{"formula": "Be2Cd6Se5Te3", "sg": "P3m1, No. 156", "xc": "DFT-HSE06", "calculated bandgap energy [eV]": 0.9}
{"formula": "CuCo4Sc3", "sg": "R-3m, No. 166", "xc": "MS1", "near-Fermi-level density of states (DOS, window half-width ≈ 0.2 eV) [states/eV per atom]": 0.661}
{"formula": "NaGe6", "sg": "Cmcm, No. 63", "xc": "HISS", "volume per atom [Å^3/atom]": 22}
{"formula": "Ir2Ru3Si5", "sg": "C2/m, No. 12", "xc": "MS0", "remark": "doubtful: it includes the strain energy of another functional's geometry", "formation energy [eV per atom]": -0.4}
{"formula": "LaCaPTe", "sg": "R3m, No. 160", "xc": "DFT-HSE06", "calculated bandgap energy [eV]": 1.4}
{"formula": "BaGeAs2O8", "sg": "C2/m", "case": "-0.8% biaxial strain in the (001) plane", "xc": "DFT-PBEsol", "calculated bandgap energy [eV]": 2.9}
{"formula": "Nb15Ti", "sg": "Pm-3m, No. 221", "case": "+2.4% biaxial strain in the (110) plane, other dimensions held", "xc": "DFT-r2SCAN", "near-Fermi-level density of states (DOS, window half-width ≈ 0.4 eV) [states/eV per atom]": 1.470, "E_strained − E_unstrained [meV atom⁻¹]": 22.61, "avg. in-plane stress (+ = tension) [GPa]": 7.666}
{"formula": "Rb2SeI6", "sg": "Fm-3m, No. 225", "xc": "DFT-HSE06", "remark": "doubtful", "orientationally averaged effective hole mass (harmonic average) [m0]": 0.855}
{"formula": "Ga2HgO2Se2", "sg": "P1, No. 1", "xc": "SevenNet-l3i5 (machine-learned potential)", "formation energy [eV per atom]": -0.9}
{"formula": "Ga2ZnBa", "sg": "Cmcm, No. 63", "xc": "PET-OMAD-S (machine-learned potential)", "lowest Γ-point phonon frequency excluding acoustic modes (imaginary reported as negative) [cm⁻¹]": 57.62}
{"formula": "Sr2La2NiW2O12", "sg": "R-3m", "xc": "DFT-PBEsol", "maximum site-projected spin moment [μB]": 1.523, "observed": "Sr2La2NiW2O12 (R-3): ordered moment = 1.84 μB (for Ni, 1.7 K, neutron powder diffraction)"}
{"formula": "C3IN", "sg": "P21/m, No. 11", "xc": "DFT-r2SCAN", "electron band mass [m0]": 0.86}